DFT results

Compound  Symmetry  Case  Theory  Remark  Result  expt.
Tm2SiO5  P21/c  -  r²SCAN  -  vibrational free energy (50 K) 76 meV/atom; vibrational free energy (100 K) 74 meV/atom; vibrational free energy (200 K) 65 meV/atom; vibrational free energy (298 K) 49 meV/atom; vibrational free energy (600 K) -34 meV/atom; vibrational free energy (1000 K) -197 meV/atom  -
Sc₂MgIr₄In  P4/mmm, #123  -  r²SCAN  -  superconducting temperature at other mu star (0.10) 0.00 K; superconducting temperature at other mu star (0.16) 0.00 K  -
BaAsF₅  Pbcm, #57  -  r²SCAN  -  isochoric specific heat at 298 K 0.501 J/(g K)  -
BaAl2Te4  P4/nbm  -  r2SCAN+rVV10  without LO-TO splitting  highest zone-center phonon frequency 365 cm⁻¹  -
AgSc(SO₄)₂  C2/m, #12  CB electrons  r2SCAN + SOC  -  Seebeck coefficient at 600 K (doping 1e+18 per cm³) -752 μV/K; Seebeck coefficient at 600 K (doping 1e+19 per cm³) -554 μV/K; Seebeck coefficient at 600 K (doping 1e+20 per cm³) -356 μV/K; Seebeck coefficient at 600 K (doping 1e+21 per cm³) -165 μV/K  -
BiNiB₃O₇  Aem2, #39  600 K  r2SCAN+U  -  median free path (heat carriers) 18 nm; median speed (heat carriers) 3.2 km/s; median lifetime (heat carriers) 8.8 ps  -
Ba₂PtCu  R3m, #160  -  r²SCAN  -  phonon energy below which half of the resistivity at 77 K lies 7.5 meV  -
YSc(AsO₄)₂  I-4m2, #119  CB electrons  HSE06 + SOC  -  highest power factor over relaxation time (300 K) 6.2 ×10¹⁰ W/(m K² s); highest power factor over relaxation time (600 K) 22 ×10¹⁰ W/(m K² s); highest power factor over relaxation time (900 K) 38 ×10¹⁰ W/(m K² s)  -
orthorhombic-I ZrO₂  Pbca, #61  -  r²SCAN  -  rms displacement along one axis at 0 K (Zr) 0.031 Å; rms displacement along one axis at 0 K (O) 0.054 Å  -
Sr2ScGaSe5  Cmc21  at 600 K  r2SCAN+rVV10  -  median speed (heat carriers along the best direction) 1.4 km/s; median lifetime (heat carriers along the best direction) 3.2 ps  -
Sc₂Te₃  Fddd, #70  CB electrons  r2SCAN + SOC  The undoped crystal's own electrons and holes change the coefficient by 10 μV/K or more up to 10²⁰ per cm³ at 300 K, up to 10²⁰ at 600 K and up to 10²⁰ at 900 K, and the second set's often at heavier doping and lower temperature too. Those values hang on the overlap, and on giving electrons and holes the same relaxation time. r2SCAN can close a real gap. HSE06 gives these bands a gap of 0.26 eV  Seebeck coefficient at 900 K (doping 1e+18 per cm³) -14 μV/K; Seebeck coefficient at 900 K (doping 1e+19 per cm³) -23 μV/K; Seebeck coefficient at 900 K (doping 1e+20 per cm³) -97 μV/K; Seebeck coefficient at 900 K (doping 1e+21 per cm³) -86 μV/K  -
delafossite CuAlO₂  R-3m, #166  -  r²SCAN  -  band gap's slope at 300 K (by thermal expansion) -0.03 meV/K; band gap's zero point shift (by thermal expansion) -35 meV; band gap's shift at 300 K (by thermal expansion) -35 meV  -
Sr₃As₄  Fdd2, #43  -  r2SCAN+rVV10 and r2SCAN  signs depend on the cell's orientation  piezoelectric stress coefficient (e15) -0.19 C/m²; piezoelectric stress coefficient (e24) 0.04 C/m²; piezoelectric stress coefficient (e31) -0.05 C/m²; piezoelectric stress coefficient (e32) -0.04 C/m²; piezoelectric stress coefficient (e33) -0.19 C/m²  -
Cd₂Ta₂O₇  Fd-3m, #227  holes  r2SCAN + SOC  -  Seebeck coefficient at 600 K (doping 1e+18 per cm³) 816 μV/K; Seebeck coefficient at 600 K (doping 1e+19 per cm³) 618 μV/K; Seebeck coefficient at 600 K (doping 1e+20 per cm³) 419 μV/K; Seebeck coefficient at 600 K (doping 1e+21 per cm³) 219 μV/K  -
ScVO₄  Cmcm, #63  -  r²SCAN  without LO-TO splitting  highest zone-center phonon frequency 939 cm⁻¹  ScVO4 (I41/a): highest zone-centre phonon = 826.1 cm⁻¹ (powder, Raman)
AgInHfS₄  Imma, #74  -  r2SCAN + SOC  The undoped crystal's own electrons and holes change the coefficient by 10 μV/K or more up to 10¹⁸ per cm³ at 900 K, and the second set's often at heavier doping and lower temperature too. Those values hang on the gap, and on giving electrons and holes the same relaxation time. r2SCAN usually makes a gap too narrow. HSE06 gives these bands a gap of 1.55 eV  undoped Seebeck coefficient (a, 600 K) 24 μV/K; undoped Seebeck coefficient (a, 900 K) 4 μV/K; undoped Seebeck coefficient (b, 600 K) -529 μV/K; undoped Seebeck coefficient (b, 900 K) -326 μV/K; undoped Seebeck coefficient (c, 600 K) -481 μV/K; undoped Seebeck coefficient (c, 900 K) -359 μV/K  -
Na₄SnO₃  Cc, #9  -  r²SCAN  -  nearest neighbours (Sn–O) 2.02 Å; nearest neighbours (Na–O) 2.24 Å  -
ScSbSe₃  P2₁/m, #11  -  r2SCAN+rVV10  -  rms displacement along one axis at 0 K (Sc) 0.048 Å; rms displacement along one axis at 0 K (Sb) 0.041 Å; rms displacement along one axis at 0 K (Se) 0.044 Å  -
Ba₃HfTi₂O₉  P-3m1, #164  -  r²SCAN  -  calculated band gap 2.59 eV  -
MgHgSeS  R3m, #160  -  r2SCAN + SOC  The undoped crystal's own electrons and holes change the coefficient by 10 μV/K or more up to 10¹⁸ per cm³ at 900 K, and the second set's often at heavier doping and lower temperature too. Those values hang on the gap, and on giving electrons and holes the same relaxation time. r2SCAN usually makes a gap too narrow. HSE06 gives these bands a gap of 1.12 eV  undoped Seebeck coefficient (a, 600 K) -377 μV/K; undoped Seebeck coefficient (a, 900 K) -252 μV/K; undoped Seebeck coefficient (c, 600 K) -634 μV/K; undoped Seebeck coefficient (c, 900 K) -446 μV/K  -
Sr₆Nb₂O₁₁  P1, #1  -  r²SCAN  -  powder d 0.60 pm/V; largest d with pump and harmonic polarised alike 0.95 pm/V; Miller ratio 0.029 pm/V  -
NaSmTiO₄  P4/nmm, #129  -  r²SCAN  -  formation energy -3.24 eV per atom  -
SrMg₅Bi₄  P-3m1, #164  holes  r2SCAN + SOC  The undoped crystal's own electrons and holes change the coefficient by 10 μV/K or more up to 10¹⁹ per cm³ at 300 K, up to 10²⁰ at 600 K and up to 10²⁰ at 900 K, and the second set's often at heavier doping and lower temperature too. Those values, of which some even have their sign reversed, hang on the gap, and on giving electrons and holes the same relaxation time. r2SCAN usually makes a gap too narrow. HSE06 gives these bands no gap  highest power factor over relaxation time (with a coefficient of at least 100 microvolt per K, 300 K) 2.8 ×10¹⁰ W/(m K² s); highest power factor over relaxation time (with a coefficient of at least 100 microvolt per K, 600 K) 9.3 ×10¹⁰ W/(m K² s); highest power factor over relaxation time (with a coefficient of at least 100 microvolt per K, 900 K) 13 ×10¹⁰ W/(m K² s)  -
MgHfN₂  I4₁/amd, #141  -  HSE06 + SOC  -  undoped Seebeck coefficient (a, 900 K) -568 μV/K; undoped Seebeck coefficient (c, 900 K) 366 μV/K  -